Computed values

r2SCAN+D3(BJ) gives tetragonal AuKSe2 (space group P4/mbm, tetragonal) (ε_biax = -3% in the (100) plane) (remark: doubtful) a static dielectric constant κ of 9.4. DFT-r2SCAN predicts that rhombohedral SrB2PtO6 (space group R-3, rhombohedral) (ε_biax = +3% in the (11-20) plane) has a static dielectric constant κ of 8.8. DFT-PBEsol gives rhombohedral AlInMgO4 (space group R3m, rhombohedral) a static dielectric constant κ of 8.9. DFT-r2SCAN predicts that trigonal Rb2CsAt3 (space group P-3m1, trigonal) (+1% biaxial (0001) strain at constant perpendicular cell length) has a static dielectric constant κ of 5.3. When unstrained V2Mg2O7 (P-1) is measured, the static permittivity is 10.5 (polycrystal, microwave dielectric measurement). DFT-r2SCAN predicts that monoclinic V2Mg2O7 (space group C2/m, monoclinic) (-1.5% biaxial (100) strain at constant perpendicular cell length) has a static dielectric constant κ of 44.6. r2SCAN+D3(BJ) predicts that rhombohedral CdZnCsBO3Cl2 (space group R3, rhombohedral) has a static dielectric constant κ of 5.0. r2SCAN+D4 predicts that tetragonal GaInZnTe4 (space group I-4, tetragonal) (remark: doubtful) has a static dielectric constant κ of 11.8. DFT-PBEsol gives tetragonal Ga2SiTe (space group I-42d, tetragonal) (remark: doubtful) a static dielectric constant κ of 16.9. As measured, unstrained TeO2 (P41212) has a static permittivity of 23.44 (single crystal). DFT-PBEsol predicts that alpha-TeO2 (space group P41212, tetragonal) (uniaxial ε_[100] = +2.4%, ε_⊥ = 0) has a static dielectric constant κ of 26.3. When unstrained Mg2SiO4 (forsterite, orthorhombic, Pnma) is measured, the static permittivity is 6.2. DFT-PBEsol predicts that cubic Mg2SiO4 (space group Fd-3m, cubic) (ε_biax = +3% in the (110) plane) has a static dielectric constant κ of 9.0. DFT-PBEsol gives Li2InGaSe4 (space group I-4) (at 1.5 GPa) a static dielectric constant κ of 8.8. DFT-PBEsol gives rhombohedral PbPdCl6 (space group R-3m, rhombohedral) (remark: doubtful) a static dielectric constant κ of 11.2. DFT-PBEsol predicts that ZnGePAs (space group Cc) (remark: doubtful) has a static dielectric constant κ of 15.8. DFT-PBEsol predicts that Cs2MgI2Cl2 (space group I4/mmm) (-1.5% uniaxial strain along [100]) has a static dielectric constant κ of 9.0. DFT-PBEsol predicts that orthorhombic Ti2N2O (space group Cmc21, orthorhombic) has a static dielectric constant κ of 11.8. r2SCAN+D4 predicts that cubic CdSrCs2Cl6 (space group Fm-3m, cubic) (ε_biax = +1.6% in the (110) plane) has a static dielectric constant κ of 11.0. DFT-r2SCAN gives hexagonal LiO (+4.5% shear deformation between [0001] and [11-20]) a static dielectric constant κ of 8.9. As measured, NbLuO4 (C2/c) has a static permittivity of 17.4 (ceramic, microwave frequency (GHz)). DFT-r2SCAN gives M-fergusonite NbLuO4 a static dielectric constant κ of 20.1. DFT-r2SCAN predicts that orthorhombic Ga2BaSe2Te2 (space group Cccm, orthorhombic) has a static dielectric constant κ of 10.5. DFT-PBEsol gives monoclinic Zn3BeSe4 (space group Pm, monoclinic) (+2.4% biaxial (010) strain at constant perpendicular cell length) a static dielectric constant κ of 10.1. Measurements on BaSiO3 (P212121) find a static permittivity of 11.1 (polycrystal, 92.4% dense, Hakki-Coleman resonator). DFT-r2SCAN predicts that BaSiO3 (space group P212121) has a static dielectric constant κ of 12.3. DFT-r2SCAN gives monoclinic Cd2K2STe2 (space group C2/m, monoclinic) a static dielectric constant κ of 11.4. DFT-PBEsol gives HfGeO4 (space group I41/a) (+2.4% uniaxial strain along [100]) a static dielectric constant κ of 18.3. DFT-PBEsol gives tetragonal Zn2HgMgS4 (space group P-4m2, tetragonal) (remark: doubtful) a static dielectric constant κ of 11.0.